Calculated properties

formula  space group  system  theory  remark  result  measured
Rh₂NiCuAl₄  No. 38  -  PET-OMat-S (machine-learned potential)  without LO-TO splitting  highest Γ-point phonon frequency 359 1/cm  -
OsSe₂Br₁₂  No. 12  -  r²SCAN+rVV10  -  maximum atom-resolved spin moment 1.337 μB  -
Cr₃Pt  No. 221  -  SevenNet-l3i5 (machine-learned potential)  -  lowest zone-center optical phonon frequency (negative if imaginary) -65.57 1/cm  -
BaSnS₃  No. 221  external pressure of 12 GPa  vdW-DF-cx  -  polycrystalline Poisson's ratio ν (Hill average) 0.311; longitudinal wave velocity of the polycrystalline aggregate 5.785 km/s; polycrystalline transverse sound velocity 3.027 km/s; Debye characteristic temperature from elastic data 356.2 K  -
Ge₃Pb₄C₃  No. 160  -  DFT (r2SCAN)  -  volumetric mass density 8.199 g/cm^3; average distance from each atom to its closest neighbor 2.258 Å; lattice parameter along the a axis 3.392 Å; c lattice constant 66.03 Å; avg. 1NN shell distance (Pb site) 2.868 Å  -
N  No. 2  uniaxial strain ∥ [010]: -0.75%  DFT (LDA)  -  calculated VBM–CBM gap 6.4 eV  N2 (Pa-3): optical gap 8.5 eV (film, 6 K, VUV absorption)
Hf₃Br₂Cl₄  No. 156  -2.25% biaxial (0001) strain at constant perpendicular cell length  r²SCAN+D3(BJ)  -  calculated minimum direct band gap 1.624 eV  -
rock-salt InAs  Fm-3m  -  PET-OMAD-S (machine-learned potential)  -  longitudinal wave velocity of the polycrystalline aggregate 3.858 km/s; polycrystalline transverse sound velocity 1.941 km/s; Debye characteristic temperature from elastic data 229.1 K  InAs (F-43m): longitudinal speed of sound 4.35 km/s, transverse speed of sound 2.35 km/s; InAs (sphalerite, F-43m): Debye temperature 249 K (0 K)
Zr₅Te₄  No. 87  +0.8% (001) biaxial strain  OFR2  -  electronic DOS in a window of about ±0.2 eV centered on the Fermi energy 0.648 states/eV per atom  -
MnNbZn₄  No. 216  -  DFT (LDA)  -  electronic DOS in a window of about ±0.2 eV centered on the Fermi energy 0.845 states/eV per atom; electron spin polarization in an energy window around E_F 47.72 %; maximum atom-resolved spin moment 2.464 μB  -
thortveitite-type In₂Ge₂O₇  -  [001]–[010] shear strain: +3%  Hartree-Fock  -  calculated VBM–CBM gap 12.7 eV  unstrained In2Ge2O7 (C2/m): band gap 4.43 eV
Rb₄F₃Br  No. 47  -  HSE06+BSE  -  E_B of the lowest-lying direct exciton 1.086 eV; lowest bright exciton energy 4.654 eV; refractive index at 589 nm including excitonic effects 1.607  -
Fe2Co2Pt5Au3  Cm  -  DFT (r2SCAN)  -  mean atomic volume 15 Å³ per atom  -
Pb₂SrCaTe₄  No. 10  -  hybrid DFT (HSE06)  -  CBM effective mass 0.21 m0  -
Fe₆PtNi  No. 123  P4/mmm site ordering, fraction of unlike pairs = 33%  PBEsol+SOC  -  calculated VBM–CBM gap 0.0 eV  -
C₂₀H₁₂N₄S₄  No. 15  external pressure of 2 GPa  r²SCAN+D3(BJ)  -  lowest zone-center optical phonon frequency (negative if imaginary) 34.44 1/cm  -
WTiMo₂S₈  No. 44  uniaxial strain ∥ [001]: +1.6%  rev-vdW-DF2  -  mean atomic volume 18 Å³ per atom  -
GdAgOS  No. 129  same cell size and shape as GdAgOSe  PBEsol+U+SOC  -  net spin moment 1.7 Bohr magnetons per atom  -
Ir5Al  P4/mmm  -  MS-B86bl  -  formation energy from the elements 0.1 eV/atom  -
L10 CoPt  P4/mmm  +1% uniaxial strain along [001], other dimensions held  PBEsol+DMFT  -  max. long-lived d moment (PM state) 1.288 μB; largest instantaneous d-electron local moment 1.806 μB; quasiparticle mass enhancement 2.900  -
MgLaPd  No. 189  -  LAK  doubtful: it includes the strain energy of another functional's geometry  formation energy from the elements -0.6 eV/atom  -
Ru4Co2MnNi  Amm2  -  DFT-PBEsol  without LO-TO splitting  highest Γ-point phonon frequency 284 1/cm  -
OsO₄  No. 121  external pressure of 1 GPa  HSE06+D3  -  CBM effective mass 1.75 m0  -
Fe₃GaC₂  No. 194  -  DFT (r2SCAN)  -  polycrystalline transverse sound velocity 2.959 km/s; Debye characteristic temperature from elastic data 462.2 K  -
MgCu₂GeSe₄  No. 82  -  optB88-vdW  doubtful: it includes the strain energy of another functional's geometry  formation energy from the elements -0.5 eV/atom  -
Ru₆Cd₅P  No. 71  -  DFT-PBEsol  -  compression modulus 147 GPa  -
Hf₂Ir₂Co₂InGa  No. 115  -  PET-OMat-S (machine-learned potential)  -  lowest zone-center optical phonon frequency (negative if imaginary) 81.03 1/cm  -
Hg2Tl4SeTe  P2/m  -  WC  -  calculated VBM–CBM gap 0.0 eV  -
Zr₄GaB  No. 124  -  PET-OMAD-S (machine-learned potential)  -  mean atomic volume 18 Å³ per atom  -
ScCu₃P₂  No. 164  same cell size and shape as YCu₃P₂  r²SCAN-L  -  electronic DOS in a window of about ±0.2 eV centered on the Fermi energy 0.088 states/eV per atom  -
CSi4  I41/amd  -  TASK  -  electronic DOS in a window of about ±0.2 eV centered on the Fermi energy 0.067 states/eV per atom  -
Hf₃Pt₂CoAl₃  No. 189  -  DFT-PBEsol  -  mean atomic volume 16 Å³ per atom  -